Simulation summary

## Ge5Si3 in P3m1
PBE results
lowest zone-centre optic mode frequency (negative when imaginary): 51.77 cm⁻¹

## O8Ta3W in Cmmm, biaxially strained by +3% in the (001) plane
PBE results
unit-cell parameter a: 7.261 Å
lattice constant b: 7.297 Å
lattice parameter c: 5.576 Å
ρ: 9.609 g/cc
mean distance to the closest neighbouring atom: 2.066 Å
distance from tantalum to the closest atom in its first coordination shell: 2.075 Å

## BaGa2H2 in P-3m1, [0001] axis strained uniaxially by -1.5%
vdW-DF-cx results
volume: 16.9 Å³/atom
expt.: unstrained BaGa2H2 (P-3m1): volume 17.40 Å³/atom (diffraction)

## ordered Hf0.5Zr0.5SiO4 in C222
PBE results
computed band gap: 3.47 eV

## B20 CoSi in P213
GFN1-xTB (tight binding) results
bulk modulus K: 194 GPa
expt.: bulk modulus 207 GPa

## ordered Zr0.5Ti0.5O2 in I41/amd, biaxially strained by +1% in the (100) plane
PBE results
computed direct band gap: 3.305 eV
expt.: unstrained Zr0.5Ti0.5O2 (alloy, Pbcn): band gap 3.65 eV (diffuse reflectance at room temperature)

## Bi2FeNi in Cmmm, [100] axis strained uniaxially by -1.2%
PBEsol results
distance from Ni to its farthest first-shell neighbor: 2.796 Å
mean strain normal to the load axis: 0.431 %

## ordered YIn1.5Ga0.5N3 in Cm
PET-MAD-S 1.6 (machine-learned potential) results
volume: 15.7 Å³/atom

## hexagonal La2O3 in P-3m1
PBEsol results
remark: doubtful
directionally averaged hole effective mass (harmonic mean): 1.638 m_e

## zinc dichloride (ZnCl2) in R-3m, cell parameters taken from MnCl2
LDA results
remark: doubtful
directionally averaged hole effective mass (harmonic mean): 1.685 m_e

## In2PAs in P-4m2, -1.2% biaxial strain in the (001) plane
GW (G0W0 from PBE) results
computed direct band gap: 0.618 eV

## Hf2N5Ti2V in I4/mmm, under 16 GPa pressure
PET-OMat-S (machine-learned potential) results
volume: 9.9 Å³/atom

## CuAlAsCl in R3m
PBE+D3(BJ) results
ρ: 4.827 g/cc
mean distance to the closest neighbouring atom: 2.477 Å
unit-cell parameter a: 3.058 Å
lattice parameter c: 25.61 Å
Cl-site bond length averaged over the 3 nearest neighbours: 2.430 Å

## ZrCd2 in Fd-3m
PBE results
volume: 21.6 Å³/atom

## AlLi2NiO4 in C2/m
PET-OMat-S (machine-learned potential) results
lowest zone-centre optic mode frequency (negative when imaginary): -206.4 cm⁻¹

## CrPS3 in C2/m
rVV10 results
ΔEf: -0.46 eV atom⁻¹